Simulation summary

Crystal; Symmetry; System; Functional; Remark; Result; measured
rhombohedral Zr2Mo2C3; R-3m; -; DFT-PBEsol; -; density of electronic states g(E) within roughly 0.2 eV on either side of the Fermi level 0.422 states/eV per atom; -
triclinic C4Br4S3; P-1; under 1 GPa pressure; HSE06+D3; -; theoretical band gap Eg 2.53 eV; -
Np; Im-3m; -; CHGNet 0.3.0 (machine-learned potential); -; "C11 183.8 GPa; C12 128.6 GPa; C44 -73.81 GPa"; -
orthorhombic ordered K3OCl0.5Br0.5; Cmmm; -; DFT-r2SCAN; -; "unit-cell edge length a 10.21 Å; cell parameter along the b axis 10.24 Å; unit-cell parameter c 5.243 Å; ρ 2.313 g/cm³; average distance from each atom to its closest neighbor 2.752 Å"; -
orthorhombic Fe3PdPtNi7; Pmmm; -; DFT-r2SCAN; -; volume 11.8 A^3/atom; -
tetragonal FeNi5; P4/mmm; -; DFT-PBEsol; -; net magnetic moment μ 0.94 Bohr magnetons per atom; -
tetragonal Zn5In2S8; I-4m2; -; DFT-HSE06; -; "theoretical minimum direct energy gap 2.658 eV; directionally averaged hole effective mass (harmonic mean) 0.644 m0"; Zn5In2S8 (P3m1): band gap 2.88 eV (powder, diffuse reflectance)
triclinic C10H4N2S2; P-1; -; DD-r2SCANH; -; theoretical band gap Eg 3.71 eV; -
cubic bismuth monotelluride (BiTe); Fm-3m; -; RPA@r2SCAN; -; formation energy per atom -0.01 eV atom⁻¹; BiTe (P-3m1): formation enthalpy -34 kJ/mol, or -0.1762 eV/atom (298 K, EMF of concentration cells)
spinel zinc gallium oxide; -; +0.5% (001) biaxial strain; PET-OMAD-S (machine-learned potential); -; "total energy per atom referenced to zero strain 0.379 meV/atom; half-trace of the in-plane stress tensor (compression negative) 1.151 GPa"; -
tetragonal BaMoSe4; I41/a; -; DFT-PBEsol; -; formation energy per atom -0.77 eV atom⁻¹; -
trigonal BaCd2P2; P-3m1; +3% (11-20) biaxial strain; DFT-r2SCAN; -; volume 26.9 A^3/atom; -
SrHOF; P63mc; +4.5% shear strain between [1-100] and [11-20]; WC; -; conduction-band effective mass 0.48 m0; -
TiSi3O8; Cmmm; -; DFT-r2SCAN; -; theoretical band gap Eg 2.22 eV; -
tetragonal Lu3Ru2Al; P4/mmm; biaxially strained by -3.6% in the (001) plane, cell otherwise fixed; DFT-r2SCAN; -; "density of electronic states g(E) within roughly 0.2 eV on either side of the Fermi level 0.483 states/eV per atom; total energy per atom referenced to zero strain 48.50 meV/atom; half-trace of the in-plane stress tensor (compression negative) -11.20 GPa"; -
BaCaSn2O6; Amm2; -; rigid-ion Morse (force field); without LO-TO splitting; highest-frequency Γ mode without LO–TO splitting 786 cm⁻¹; -